Calculated properties

## Ba4In2AlGaO10 (space group Imm2)
PBEsol results
mean electron mass: 0.28 m_e

## ordered Ga₀.₈Al₀.₂As (space group Imm2)
GFN1-xTB (tight binding) results
volume: 24 Å³/atom

## Sb2 Se2 Te1 (space group R3̄m)
r2SCAN+D4 results
calculated smallest direct gap: 0.616 eV

## K2 La1 O4 Y1 (space group P2/m), applied [010]–[001] shear of +1.12%
r2SCAN results
static permittivity: 16

## w-boron nitride, +1.2% [112̄0] uniaxial strain
PET-MAD-S 1.6 (machine-learned potential) results
volume: 6 Å³/atom
measured: unstrained BN (F-43m): volume 5.91 Å³/atom (diffraction)

## ordered Zn₁.₅Cd₀.₅OS (space group C2), +2% biaxial strain parallel to (001)
PET-OMAD-S+D3(BJ) (machine-learned potential) results
volume: 16 Å³/atom

## HfNH (space group F-43m)
r2SCAN results
volume: 10 Å³/atom

## Ag1 Co2 Cu1 O4 (space group P6̄m2)
HSE03 results
mean electron mass: 0.76 m_e

## Cr5 Ga2 Ti1 (space group P4̄m2)
PBEsol results
remark: without LO-TO splitting
top optical phonon: 322 cm-1

## Al1 Pt2 Sc1 (space group P6₃/mmc)
PET-OMat-S (machine-learned potential) results
energy of formation: -1.2 eV/atom

## ZrNbSi2As2 (space group P4mm)
r2SCAN results
density of states within about 0.2 eV of the Fermi level: 0.260 states/eV per atom
Drude plasma energy (mean over directions): 3.654 eV
Drude plasma energy (in the basal plane): 4.199 eV
Drude plasma energy (along c): 2.189 eV
resistivity times mean free path, ρλ (mean over directions): 22.09 10⁻¹⁶ Ω m²
resistivity times mean free path, ρλ (in the basal plane): 17.15 10⁻¹⁶ Ω m²

## Ga1 Li1 S1 Se1 (space group I2₁2₁2₁)
r2SCAN results
hole mass (harmonic mean over directions): 0.579 m_e
highest zone-centre vibration of the computed cell: 361.0 cm⁻¹
energy of mixing from LiGaS2 and LiGaSe2 in the I-42d structure: 5.064 meV/atom

## rocksalt lead(II) selenide
PET-OMAD-S (machine-learned potential) results
longitudinal speed of sound in a polycrystal: 3.027 km/s
transverse speed of sound in a polycrystal: 1.609 km/s
elastic Debye temperature: 175.4 K
measured: longitudinal speed of sound 3200 m/s (300 K, ultrasonic pulse-echo), transverse speed of sound 1750 m/s (300 K, ultrasonic pulse-echo), Debye temperature 138 K (200 K, calorimetric)

## SrAuBi (space group F-43m)
r2SCAN+SOC results
density of states within about 0.4 eV of the Fermi level: 0.163 states/eV per atom

## BAl2N3 (space group Cmc21)
evGW0@r2SCAN results
calculated smallest direct gap: 6.564 eV

## Ir1 Mn1 Mo1 Ni1 (space group Pmmm)
PBEsol+DMFT results
calculated band gap: 0.0 eV

## Hf3Cu (space group P4/mmm)
LDA results
remark: without LO-TO splitting
top optical phonon: 167 cm-1

## Au1 Ga1 (space group P6₃/mmc)
PBEsol results
remark: without LO-TO splitting
top optical phonon: 161 cm-1

## brownmillerite Sr₂In₂O₅, -2.4% biaxial strain parallel to (100)
PBEsol results
calculated smallest direct gap: 0.875 eV

## Lu1 O3 (space group Cmcm), -2% biaxial strain parallel to (001)
r2SCAN+rVV10 results
volume: 11 Å³/atom

## Ag8 Pt1 (space group I4/mmm)
EAM (force field) results
lowest optical phonon at the zone centre (negative if imaginary): 75.34 cm⁻¹

## Ge1 La1 N1 Pd1 (space group P4/nmm)
rev-vdW-DF2 results
energy of formation: -1.0 eV/atom

## Al1 Co1 Nb1 Ni1 (space group F4̄3m), +2% [111] uniaxial strain
HSE06 results
remark: doubtful
energy relative to the unstrained cell: 4.858 meV/atom
uniaxial stress, positive in tension: 5.605 GPa

## Ga1 Ge2 Sb1 (space group I4̄2d), 4.5 GPa
r2SCAN results
volume: 24 Å³/atom